rhombohedral LiF₂H [#166], +2% biaxial strain in the (0001) plane
functional: GW (G₀W₀@PBE)
theoretical min. direct gap: 12.28 eV

InAlN2 [P3m1], at 1.5 GPa
functional: B3LYP
theoretical min. direct gap: 2.454 eV
experimental value: Al0.5In0.5N (alloy, wurtzite, P63mc): optical gap 2.56 eV (film, sputtered on sapphire, degenerate n-type 10^20-10^21 cm-3, Burstein-Moss shifted)

monoclinic ordered Ge₀.₅Si₀.₅O₂ [#5]
functional: HSE06@PBE
theoretical min. direct gap: 6.122 eV

orthorhombic Ba₂SnTiO₆ (barium tin titanium oxide) [#25]
functional: revPBE
theoretical min. direct gap: 1.798 eV

thortveitite-type In2Ge2O7 [C2/m], +2.4% uniaxial strain along [001]
functional: HSEsol
theoretical min. direct gap: 3.639 eV
experimental value: unstrained In2Ge2O7 (C2/m): band gap 4.43 eV

AlPO4 [P63mc], -2.4% biaxial strain in the (0001) plane
functional: HSE06@PBE
theoretical min. direct gap: 7.009 eV

Ga2O3 [Ia-3]
functional: PBE+D3(BJ)
theoretical min. direct gap: 2.340 eV
experimental value: Ga2O3 (β, C2/m): smallest direct gap 4.9 eV (ARPES)

trigonal HgCd₃S₃Se [#156]
functional: HSE06@PBE
theoretical min. direct gap: 1.318 eV

rhombohedral Ag₂TaNbO₆ (silver tantalum niobium oxide) [#146], +2% biaxial strain in the (0001) plane, other dimensions held
functional: PBE
theoretical min. direct gap: 2.053 eV

A-type La₂O₃, +2% uniaxial strain along [11-20]
functional: GW (G₀W₀@PBE)
theoretical min. direct gap: 5.273 eV
experimental value: La2O3 (C-form, Ia-3): optical gap 5.6 eV (film, onset of strong absorption, UV absorption edge)

tetragonal ordered Ge₀.₂Si₀.₈C [#119]
functional: PBEsol
theoretical min. direct gap: 1.469 eV

zinc-blende AlAs [F-43m], -1.5% biaxial strain in the (001) plane
functional: PBEsol0
theoretical min. direct gap: 3.265 eV
experimental value: unstrained AlAs (F-43m): smallest direct gap 3.0 eV (298 K)

cubic ordered In₀.₇₅Ga₀.₂₅P [#215]
functional: rSCAN
theoretical min. direct gap: 1.290 eV
experimental value: In0.75Ga0.25P (P63mc): band gap 1.6 eV (nanostructure, 10 K, photoluminescence assigned to band-to-band emission)

tetragonal ordered W₀.₇₅Mo₀.₂₅O₃ [#75], -1% uniaxial strain along [001]
functional: PBE
theoretical min. direct gap: 0.687 eV

Sn3Si2GeO12 [P2], at 2.5 GPa
functional: PBEsol
theoretical min. direct gap: 1.898 eV

orthorhombic AlB₃N₃P [#25]
functional: HSE06
theoretical min. direct gap: 2.584 eV